Calculations on a neutral Rh monovacancy (V_Rh) in RhPt₂Zn₄ [I4/mmm, tetragonal] (simulation box of 28 atoms) with r2SCAN meta-GGA yield a mean outward shift of the defect site's first shell of neighbours of -0.017 Å and a largest shift of a host atom of 0.059 Å.

Calculations on Ag substituting for Si (Ag_Si) in B20 cobalt monosilicide [P2₁3, cubic] (Ag doping level: 6.25%) with PBEsol+SOC (remark: doubtful: the moment doesn't fit the electron count, so bands are partly filled on this k-mesh) yield a net spin moment of the cell of 1.697 μB, a largest spin moment on one atom of 0.188 μB and a largest orbital moment on one atom, in size of 0.009 μB.

Calculations on a neutral Ca vacancy in Ca2YAu3 [Cmmm] (24-atom cell) with r2SCAN meta-GGA yield a density of states within about 0.4 eV of the Fermi level of 0.639 states/eV per atom.

Calculations on La substituting for Ba (La_Ba) in BaPtZn [P6₃/mmc, hexagonal] (substitution level 1/8) with DFT (PBEsol) (remark: doubtful) yield a density of states within about 0.4 eV of the Fermi level of 0.463 states/eV per atom.

With WC, we obtain for aluminium diboride (112̄0) [P6/mmm, hexagonal] (6.0 Å thin film) a density of states within about 0.2 eV of the Fermi level of 0.242 states/eV per atom.

With DFT (PBEsol), we obtain for Sc₅Pd₄Al (110) [P4/mmm, tetragonal] (7.0 Å thin film) a surface energy of 1.37 J/m².

With DFT-LDA, we obtain for MnAu₃ (100) [I4/mmm, tetragonal] (6.0 Å thin film) (remark: doubtful: it includes the strain energy of another functional's geometry) a surface energy of 1.91 J/m².

Experiment gives undoped AgAlSe2 (I-42d) a band gap of 2.55 eV. Calculations on Co substituting for Al (Co_Al) in chalcopyrite silver aluminium diselenide [I4̄2d, tetragonal] (Co doping level: 25%) with r2SCAN meta-GGA (remark: doubtful: the moment doesn't fit the electron count, so bands are partly filled on this k-mesh) yield a calculated widest gap near the Fermi level of 0.970 eV and a calculated gap between filled and empty levels of 0.000 eV.

With DFT (PBEsol), we obtain for AgAl₃As₂Se₂ [P4̄m2, tetragonal] a shear modulus (Hill average) of 25.70 GPa, a Young's modulus (Hill average) of 68.28 GPa, an elastic constant C11 of 112.0 GPa and an elastic constant C12 of 32.58 GPa.

With HLE16, we obtain for Rb₂Ba₃Cu₂Sb₂S₁₀ [C2/m, monoclinic] a calculated widest gap near the Fermi level of 2.020 eV and a calculated gap between filled and empty levels of 2.020 eV.

With r2SCAN meta-GGA, we obtain for SnAg [P6₃/mmc, hexagonal] a lattice constant a of 4.368 Å, a lattice constant c of 5.599 Å, a density of 8.133 g/cm³, a mean distance to the nearest neighbour of 2.842 Å and a mean distance from Ag to its 8 nearest neighbours of 2.863 Å.

Calculations on Pb4SSe3 [P21/m] with r2SCAN meta-GGA yield a volume of 28.8 Å³ per atom.

Calculations on a two-dimensional structure of LaH₂Cl [R3̄m, rhombohedral] (layer count 1) with r2SCAN+D4 yield a calculated smallest direct gap of 3.170 eV.

With DFT (PBEsol), we obtain for Co3RhSb8 [P1] a volume of 20.1 Å³ per atom.

Calculations on BaSnS₃ (010) [Pnma, orthorhombic] (7.9 Å thin film) with DFT (PBEsol) yield an electron affinity of 4.20 eV.

With r2SCAN+SOC, we obtain for RuRh₄ (101̄1) [R3̄m, rhombohedral] (4.6 Å thin film) a surface energy of 2.65 J/m².